Simulation summary

Experimentally, unstrained Si (Fd-3m) has a volume of 20.02 Å³/atom (diffraction). With spline MEAM (force field), we obtain for Si in C2/m (+1.5% biaxial strain in the (001) plane) an average volume per atom of 21 Å3/atom.
With AM05, we obtain for CuNiSb in P4/nmm an average volume per atom of 15 Å3/atom.
Calculations on SrYAgS3 in Cmcm with GGA-PBEsol yield an average volume per atom of 22 Å3/atom.
Calculations on AgInSTe in Cc with r²SCAN yield an average volume per atom of 29 Å3/atom.
Calculations on CdZnIn4O8 in R3m with HSE yield an average volume per atom of 13 Å3/atom.
Calculations on Al6PAs5 in P-4m2 (at 2 GPa) with PET-OMat-S (machine-learned potential) yield an average volume per atom of 22 Å3/atom.
With r2SCAN+D4, we obtain for Cd3Hg2S4Te in Imm2 an average volume per atom of 27 Å3/atom.
With HSE06+D3(BJ), we obtain for ZrS2 in R-3m an average volume per atom of 22 Å3/atom.
Calculations on Mg6SSe2Te3 in Pm (-2.4% biaxial strain in the (100) plane) with r²SCAN yield an average volume per atom of 28 Å3/atom.
With GGA-PBEsol, we obtain for BaRuAs in P4/nmm an average volume per atom of 28 Å3/atom.
With PET-OMAD-S (machine-learned potential), we obtain for Zr3SeS2 in R32 an average volume per atom of 18 Å3/atom.
With GGA-PBEsol, we obtain for Pb3Sn3SeS5 in Cm an average volume per atom of 26 Å3/atom.
With PET-OMat-S (machine-learned potential), we obtain for CrPdNi4 in F-43m (remark: not the ground state) an average volume per atom of 12 Å3/atom.
With BEEF-vdW, we obtain for AgSnGaF6 in P3 (-1.5% biaxial strain in the (0001) plane) an average volume per atom of 16 Å3/atom.
Measurements on unstrained MnPd (Pm-3m) find a volume of 15.63 Å³/atom (diffraction). Calculations on B2 MnPd (-1.2% biaxial strain in the (001) plane) with TM (remark: not the ground state) yield an average volume per atom of 15 Å3/atom.
With r²SCAN, we obtain for TiGaSi in Cmcm (at 9 GPa) an average volume per atom of 14 Å3/atom.